At the HSE06 level, La₂PdZn in Amm2, orthorhombic shows a calculated Eg of 0.00 eV.

At the HSE06 level, Ta₃TiV₂N₆ in P6̄, hexagonal shows a calculated Eg of 0.00 eV.

At the optB88-vdW level, AlAsGeSe in P3m1, trigonal (constrained to the AlAsSiSe lattice) shows a calculated Eg of 0.74 eV.

According to DD-r2SCANH, AlTe in C2/m, monoclinic has a calculated Eg of 1.81 eV.

At the r2SCANh level, NaCd₂AlSe₃S in Cm, monoclinic shows a calculated Eg of 2.55 eV.

At the rev-vdW-DF2 level, Ca₂NI in P6₃/mmc, hexagonal (under an applied pressure of 0.5 GPa) shows a calculated Eg of 2.43 eV.

At the N12-SX level, BaMgC2N4 in P2/m shows a calculated Eg of 3.95 eV.

According to HSE06, InYSn₂ in P4/mmm, tetragonal has a calculated Eg of 0.00 eV.

According to HSE06, SnPb3C2Ge2 in Pmm2 (-1.6% biaxial strain in the (001) plane) has a calculated Eg of 0.00 eV.

At the HSE06 level, MgCdSi₂Sb₂As₂ in C2, monoclinic shows a calculated Eg of 1.17 eV.

At the optPBE-vdW level, 3R-MoS2 in R3m (at 2 GPa) shows a calculated Eg of 0.86 eV.

At the GFN1-xTB (tight binding) level, Ag3CuCl4 in I-42m shows a calculated Eg of 1.87 eV.

At the r2SCAN level, chalcopyrite BeSiN2 in I-42d (at 2.5 GPa) shows a calculated Eg of 4.21 eV.

At the HISS level, AgCuAl₂Te₄ in I4̄2m, tetragonal shows a calculated Eg of 1.89 eV.

According to rMS-RPBEl, Mg₃ZnS₃Te in Pm, monoclinic (remark: doubtful: the cell isn't fully relaxed) has a calculated Eg of 2.51 eV.

According to HISS, Ta2PdRu5Si4 in I4/mmm has a calculated Eg of 0.00 eV.

According to HSE06, AgCuCdSnS₄ in I4̄, tetragonal has a calculated Eg of 1.11 eV.

According to r2SCAN+rVV10, NiO₂ in P6₃mc, hexagonal (ε_biax = +1.5% in the (0001) plane, all other strains zero) has a calculated Eg of 1.29 eV.

According to AM05, MgHgZn₂Se₄ in I4̄2m, tetragonal has a calculated Eg of 1.02 eV.

At the WC level, GaAl₂P₃ in P3m1, trigonal shows a calculated Eg of 1.48 eV.

At the evGW0@r2SCAN level, tetradymite-type Sb₂SeTe₂ (applied [11̄00]–[0001] shear of +2.25%) shows a calculated Eg of 0.31 eV. Experiment gives unstrained Sb2SeTe2 (R-3m) a band gap of 0.34 eV (296 K, optical transmission).

According to r2SCAN+D3(BJ)-ATM, Li₂SiS₃ in Cmc2₁, orthorhombic has a calculated Eg of 3.48 eV.

According to LDA, CsClF₆ in R3̄, rhombohedral (+1.6% (0001) biaxial strain) has a calculated Eg of 3.46 eV.

At the GW (G₀W₀@r2SCAN) level, Tl₂PtBr₄Cl₂ in I4/mmm, tetragonal shows a calculated Eg of 2.93 eV.